Calculated properties

r²SCAN run on MnAl2TiO6 (R3), +1% biaxial strain in the (0001) plane (remark: not the ground state) finished: maximum spin magnetic moment on a single atom = 4.239 μB, E(ε) − E(0) = 2.913 meV atom⁻¹, mean in-plane stress σ_∥ (positive = tensile) = 4.863 GPa
GGA-PBEsol run on orthorhombic Al2PAs (Pmn2_1), +1.2% uniaxial strain along [010] finished: low-frequency dielectric constant = 11.2
r²SCAN run on orthorhombic Bi3Sn2Au6Sb (Amm2), +1.6% uniaxial strain along [001], other dimensions held finished: mean nearest-neighbour distance = 2.869 Å, min. Bi–1NN distance = 2.864 Å, distance from Bi to its farthest first-shell neighbor = 3.288 Å
r²SCAN+D3(BJ) run on trigonal Sn3Hf2S6Se4 (P3m1) finished: electron band mass = 0.54 m0
EAM (force field) run on tetragonal Pd8Pt4TaZr3 (I4/mmm) finished: C11 = 190.6 GPa, C12 = 190.9 GPa, C13 = 152.9 GPa, C33 = 192.4 GPa, C44 = 39.37 GPa
SOGGA11 run on hexagonal BiTh (P6_3/mmc) finished: arithmetic mean of the Voigt and Reuss shear moduli = 27.51 GPa, Young's modulus (Voigt–Reuss–Hill average) = 73.01 GPa, energy per atom referenced to the CsCl-type structure = 23.43 meV atom⁻¹, Poisson's ratio from the Hill-averaged bulk and shear moduli = 0.327, longitudinal sound speed in the polycrystalline material = 3.142 km/s, polycrystalline transverse sound velocity = 1.594 km/s
GGA-PBEsol run on In2Tl2Al3Sb7 (R3m) finished: average volume per atom = 32.8 Å³/atom
Stillinger-Weber (force field) run on rhombohedral Cd5S4Se (R3m), +1% biaxial strain in the (0001) plane finished: average volume per atom = 25.8 Å³/atom
r²SCAN run on Nb3Pd4 (I4/mmm) finished: ΔH_f = -0.34 eV/atom
PET-MAD-S 1.6 (machine-learned potential) run on In7Pb5 (Pmm2), +1.5% biaxial strain in the (001) plane (remark: doubtful: it relaxed to a cell whose proportions differ from the given one's by over 8%) finished: E(ε) − E(0) = 0.771 meV atom⁻¹, mean in-plane stress σ_∥ (positive = tensile) = 0.314 GPa
HSE06 run on Cd2Mg4Se3S3 (P1) finished: calculated VBM–CBM gap = 3.09 eV
GGA-PBEsol run on tetragonal GaMgCuIr (I-4m2) finished: ΔH_f = -0.29 eV/atom
HSE06 run on hexagonal K6AsBi (P-6m2), -1% biaxial strain in the (10-10) plane finished: calculated minimum direct band gap = 0.570 eV, E(ε) − E(0) = 0.740 meV atom⁻¹, mean in-plane stress σ_∥ (positive = tensile) = -0.257 GPa
r²SCAN run on monoclinic Ga8Ni3CoY4 (Cm) finished: calculated VBM–CBM gap = 0.00 eV
HSE06 run on Zr4GaSi (I422), at 1.5 GPa finished: electronic density of states near the Fermi level (within about 0.2 eV) = 0.584 states/eV per atom
GGA-PBEsol run on SiC (I-4) finished: average volume per atom = 10.7 Å³/atom; vs experiment: SiC (24-layer polytype, R3m): volume = 10.37 Å³/atom (diffraction)
r²SCAN run on Zn5HgTe6 (P1) finished: calculated VBM–CBM gap = 0.53 eV
HSE06 run on Ba2LaRuO6 (P-1) finished: calculated VBM–CBM gap = 2.21 eV
r²SCAN run on Ti3HfCN3 (P4/mmm), +4.5% uniaxial strain along [110] finished: electronic density of states near the Fermi level (within about 0.2 eV) = 0.390 states/eV per atom, E(ε) − E(0) = 28.44 meV atom⁻¹, stress along the uniaxial loading direction (positive for tension) = 18.85 GPa
r²SCAN run on rhombohedral Al5B2P2As5 (R3m), +1% biaxial strain in the (0001) plane finished: electron band mass = 0.27 m0
r²SCAN run on rhombohedral Ga2ScYN4 (R3m) finished: harmonic mean of the directional hole effective masses = 0.621 m0
PET-OMat-S (machine-learned potential) run on rhombohedral Al3Ag4La (R-3m) finished: ΔH_f = -0.21 eV/atom
PBEsol+DMFT run on monoclinic MnAg2F6 (C2/m) finished: largest paramagnetic-state d-shell local moment at long times = 2.988 μB, largest instantaneous d-shell moment m_inst = 3.112 μB
GGA-PBEsol run on rhombohedral CoRu3Nb2 (R-3m), on the lattice of Nb2Fe3Co finished: electronic density of states near the Fermi level (within about 0.2 eV) = 0.995 states/eV per atom